First-principles data

With MACE-MPA-0 (machine-learned potential), we obtain for Fe7Co4Ni3 in P4mm, #99 a GH of 69.77 GPa, a VRH Young's modulus of 186.0 GPa, a second-order elastic constant C11 of 226.7 GPa, a second-order elastic constant C12 of 172.2 GPa, a second-order elastic constant C13 of 167.1 GPa and a second-order elastic constant C33 of 211.0 GPa.
Calculations on YScN2 in P4/mmm, #123 ([110] axis strained by +2%, remaining dimensions unchanged) with DFT-PBEsol yield a ΔE vs. the undeformed cell of 5.322 meV/atom and a uniaxial stress (tension positive) of 6.571 GPa.
With DFT-PBE, we obtain for ZnIn2S4 in I-4, #82 an electron band mass of 0.20 m₀.
Calculations on DyCo12B6 in R-3m, #166 with DFT-PBE yield a lattice constant a of 9.378 angstrom and a unit-cell parameter c of 7.395 angstrom. Measurements on it find a = 9.455 Å (SrNi12B6 type, 298 K).
Calculations on LiScAs2O7 in C2 (+2.4% uniaxial strain along [100]) with DFT-PBE yield an electron band mass of 0.57 m₀.
With PET-OMAD-S+D3(BJ) (machine-learned potential), we obtain for GaAlO3 in Cm, #8 ((001) in-plane biaxial strain of -1%) a ΔE vs. the undeformed cell of 2.027 meV/atom and an avg. in-plane stress (+ = tension) of -3.302 GPa.
Calculations on a two-dimensional (2D) nanosheet of InSbS3 (using the BiSbS3 cell parameters) with revTPSS yield an ionization potential (IP) of 6.1 eV.
With SevenNet-0 (machine-learned potential), we obtain for ordered Sn0.5Ge0.5O2 in P21212, #18 an E_f of -1.6 eV per atom.
With DFT-r2SCAN, we obtain for BaAlPb in P-6m2, #187 a bulk modulus B of 35 GPa.
With DFT-PBEsol, we obtain for TeMoO6 in P4/mmm, #123 (P = 6 GPa) (remark: doubtful: the average over energy may be far from the value at the Fermi level itself, and can even change the other way) a density of states within about 0.2 eV of the Fermi energy of 0.090 states/eV per atom.
With DFT-PBE, we obtain for ScIn3O6 in R3, #146 ((0001) in-plane biaxial strain of +0.8%) (remark: doubtful) a direction-averaged hole mass mh (harmonic mean) of 2.125 m₀.
With DFT-r2SCAN, we obtain for hcp Ag in P63/mmc, #194 ((11-20) in-plane biaxial strain of -1.5%) (remark: doubtful: the k-mesh, or the interpolation on it, may be too coarse) a unit-cell parameter c of 4.665 angstrom, a mean nearest-neighbour distance of 2.872 angstrom, a d_min(Ag–first shell) of 2.872 angstrom and a longest Ag–neighbour distance in the first coordination sphere of 2.961 angstrom. Experiment gives unstrained Ag (P63/mmc) a = 2.93, c = 4.79 Å (diffraction).
Calculations on TiTaCu6 in Pmm2 with DFT-r2SCAN yield an atomic volume of 13 Å³/atom.
With DFT (LDA), we obtain for Fe2CoCu in P2/m, #10 ((001) in-plane biaxial strain of +1.2%) an atomic volume of 11 Å³/atom.
Calculations on ordered Ga0.5Al0.5P0.5Sb0.5 in Pmm2, #25 with DFT (LDA) yield a calculated band gap Eg of 0.2 eV.
With DFT-r2SCAN, we obtain for Sr2MnP2O9 in P21/m, #11 a magnetization M of 0.2 μ_B/atom.
With DFT-PBE, we obtain for Y6MnCoSn in Immm, #71 a largest on-site spin moment of 1.250 μB.
Calculations on a two-dimensional (2D) nanosheet of MoS2 with GFN1-xTB (tight binding) yield a calculated band gap Eg of 1.2 eV.
Calculations on Pb2SnTiO6 in P4/mmm with DFT-HSE06 yield a calculated band gap Eg of 3.1 eV.
Calculations on TaCoAl in Cmmm (at 3 GPa) with DFT-PBEsol yield a lattice constant a of 3.779 angstrom, a lattice parameter b of 11.84 angstrom, a unit-cell parameter c of 3.679 angstrom, a calculated density of 10.77 g/cm³, a mean nearest-neighbour distance of 2.637 angstrom and a d_min(Al–first shell) of 2.637 angstrom.
With DFT-r2SCAN, we obtain for TiN in Fm-3m, #225 (using the VN cell parameters) a density of states within about 0.2 eV of the Fermi energy of 0.356 states/eV per atom and a mean magnitude of the group velocity on the Fermi surface of 8.121 10⁵ m/s.
Calculations on ordered Na0.5Li0.5TaO3 in R3, #146 with MACE-MPA-0 (machine-learned potential) yield a bulk modulus B of 71 GPa.
Calculations on WHfO4 in Cmmm, #65 with PET-OMat-S (machine-learned potential) (remark: doubtful: it relaxed to a cell whose proportions differ from the given one's by over 8%) yield a lowest ω_opt(Γ) (< 0 if imaginary) of -358.7 cm⁻¹.
Calculations on Cu2O in Pn-3m (+4.5% uniaxial strain along [110], other dimensions held) with GW (G0W0 from PBE) yield a calculated smallest valence-to-conduction band gap at the same k-point of 1.167 eV. In experiments on unstrained Cu2O (cuprite, Pn-3m), the band gap is 2.17 eV.